Simulation summary

Compound	Symmetry	Case	Functional	Remark	Result	measured
ordered Ru2CS0.5Se0.5	P-6m2, hexagonal	-	PBEsol+DMFT	-	theoretical electronic band gap 0.00 eV	-
CaAg2In	Fm-3m	at 4.5 GPa	PET-MAD-S 1.6 (machine-learned potential)	-	volume per atom 20.1 Å³/atom	-
ordered Mg0.25Cd0.75Se	R3m, rhombohedral	-	r²SCAN	-	volumetric mass density 4.987 g cm⁻³; ⟨d_NN⟩ 2.624 angstrom; unit-cell parameter a 4.306 angstrom; c 42.14 angstrom; average distance from the Se site to its 4 nearest neighbors 2.636 angstrom	-
Ba2Zn3Ga	Pmm2, orthorhombic	-	GGA-PBEsol	-	volumetric mass density 5.525 g cm⁻³; ⟨d_NN⟩ 2.892 angstrom; unit-cell parameter a 4.514 angstrom; b 4.542 angstrom; c 7.924 angstrom; average distance from the Zn site to its 3 nearest neighbors 2.642 angstrom	-
Ba2OTe	P4/nmm, tetragonal	+4.5% shear strain between [001] and [100]	LDA+SOC	-	theoretical electronic band gap 1.42 eV	unstrained Ba2OTe (P4/nmm): band gap 2.93 eV (single crystal, optical absorption edge)
CaAlNbIr2	I-4m2	-	PET-OMat-S (machine-learned potential)	-	minimum optical phonon frequency ω_min at the Γ point (imaginary modes negative) 114.6 1/cm	-
Sc3FeO	Pm-3m, cubic	-	SOGGA11	-	enthalpy of formation -1.03 eV per atom	-
CuGaC4N4	P-43m, cubic	+1.5% uniaxial strain along [111]	GGA-PBEsol	-	total (electronic + ionic) dielectric constant 3.4	-
ordered Ge0.25Si0.75	R-3, rhombohedral	-	r²SCAN	doubtful: the average over energy may be far from the value at the Fermi level itself, and can even change the other way	density of states within about 0.2 eV of the Fermi energy 0.064 states/eV per atom	-
Cr3WSi8	C222, orthorhombic	-	r²SCAN	-	volume per atom 12.1 Å³/atom	-
AgCo2Al3	P4/mmm, tetragonal	-	MS2	-	density of states within about 0.2 eV of the Fermi energy 0.461 states/eV per atom	-
Hg2SeTe	P3m1	-	HISS+SOC	doubtful: the k-mesh, or the interpolation on it, may be too coarse	theoretical electronic band gap 0.32 eV	-